{"compound": "TiZrS4", "space_group": "P3m1", "system": "+0.75% uniaxial strain parallel to [11-20]", "method": "PBE+D3(BJ)", "remark": "without LO-TO splitting", "top zone-centre optical mode [cm-1]": 363}
{"compound": "MgZnO2", "space_group": "P3m1", "method": "PBEsol", "remark": "without LO-TO splitting", "top zone-centre optical mode [cm-1]": 635}
{"compound": "zincblende SnGe", "system": "pressure: 3 GPa", "method": "PET-OMat-S (machine-learned potential)", "remark": "without LO-TO splitting", "top zone-centre optical mode [cm-1]": 237}
{"compound": "ZnHfSb2", "space_group": "R3m", "method": "PET-OMAD-S (machine-learned potential)", "remark": "without LO-TO splitting", "top zone-centre optical mode [cm-1]": 186}
{"compound": "CsCl-type MgSc", "method": "PBEsol+U", "remark": "without LO-TO splitting", "top zone-centre optical mode [cm-1]": 266}
{"compound": "TaSe2", "system": "two-dimensional (2D) nanosheet, same cell size and shape as TaS2", "method": "PET-OMAD-S (machine-learned potential)", "remark": "without LO-TO splitting", "top zone-centre optical mode [cm-1]": 284}
{"compound": "HgZnTe2", "space_group": "P-4m2", "system": "-0.75% uniaxial strain parallel to [110]", "method": "Stillinger-Weber (force field)", "remark": "without LO-TO splitting", "top zone-centre optical mode [cm-1]": 261}
{"compound": "GeSSe", "space_group": "P-3m1", "method": "PBE+D3(BJ)", "remark": "without LO-TO splitting", "top zone-centre optical mode [cm-1]": 380}
{"compound": "B6N5As", "space_group": "P-62m", "method": "GFN1-xTB (tight binding)", "remark": "without LO-TO splitting", "top zone-centre optical mode [cm-1]": 1386}
{"compound": "AcN", "space_group": "P6_3mc", "method": "PBEsol", "remark": "without LO-TO splitting", "top zone-centre optical mode [cm-1]": 382}
{"compound": "B2 TiCo", "space_group": "Pm-3m", "method": "PBEsol", "remark": "doubtful; without LO-TO splitting", "top zone-centre optical mode [cm-1]": 227}
{"compound": "rutile MnF2", "method": "MACE-MPA-0 (machine-learned potential)", "remark": "without LO-TO splitting", "top zone-centre optical mode [cm-1]": 364, "measured": "highest zone-centre phonon 476 cm⁻¹ (polarized Raman scattering at room temperature)"}
{"compound": "SiGe", "space_group": "Ama2", "system": "+2% uniaxial strain parallel to [010]", "method": "MACE-MPA-0 (machine-learned potential)", "remark": "without LO-TO splitting", "top zone-centre optical mode [cm-1]": 393, "measured": "Si0.5Ge0.5 (diamond-type random alloy, Fd-3m): highest zone-centre phonon 490 cm⁻¹ (film, 300 K, Raman scattering)"}
{"compound": "Mg2Pb", "space_group": "Fm-3m", "system": "+2% uniaxial strain parallel to [110]", "method": "PBE", "remark": "without LO-TO splitting", "top zone-centre optical mode [cm-1]": 197}
{"compound": "SnGeS2", "space_group": "Pmn2_1", "system": "pressure: 8 GPa", "method": "rVV10", "remark": "without LO-TO splitting", "top zone-centre optical mode [cm-1]": 305}
{"compound": "B5P4Sb", "space_group": "Imm2", "method": "PET-MAD-S 1.6 (machine-learned potential)", "remark": "without LO-TO splitting", "top zone-centre optical mode [cm-1]": 795}
{"compound": "Ca2HfZrO6", "space_group": "P4/mmm", "method": "MACE-MPA-0 (machine-learned potential)", "remark": "without LO-TO splitting", "top zone-centre optical mode [cm-1]": 828}
{"compound": "TaWCN", "space_group": "R3m", "method": "MACE-MPA-0 (machine-learned potential)", "remark": "without LO-TO splitting", "top zone-centre optical mode [cm-1]": 496}
{"compound": "TaNbC", "space_group": "P-3m1", "system": "-1.5% biaxial strain in the (11-20) plane", "method": "PBE", "remark": "without LO-TO splitting", "top zone-centre optical mode [cm-1]": 667}
{"compound": "CaSrNb2O6", "space_group": "P4/mmm", "method": "MACE-MPA-0 (machine-learned potential)", "remark": "without LO-TO splitting", "top zone-centre optical mode [cm-1]": 619}
{"compound": "Cs2FI", "space_group": "R-3m", "system": "at 3 GPa", "method": "PBE", "remark": "without LO-TO splitting", "top zone-centre optical mode [cm-1]": 161}
{"compound": "wurtzite ZnS", "space_group": "P63mc", "system": "+1.6% uniaxial strain along [11-20]", "method": "PBEsol", "remark": "without LO-TO splitting", "top zone-centre optical mode [cm-1]": 335, "measured": "unstrained ZnS (F-43m): highest zone-centre phonon 276.9 cm⁻¹ (inelastic neutron scattering at room temperature)"}
{"compound": "CaF2-type CoSi2", "system": "-1.5% uniaxial strain parallel to [110]", "method": "GFN1-xTB (tight binding)", "remark": "without LO-TO splitting", "top zone-centre optical mode [cm-1]": 342}
{"compound": "NiCuZn2", "space_group": "Pmmm", "system": "biaxially strained by +2.4% in the (010) plane", "method": "r2SCAN", "remark": "without LO-TO splitting", "top zone-centre optical mode [cm-1]": 244}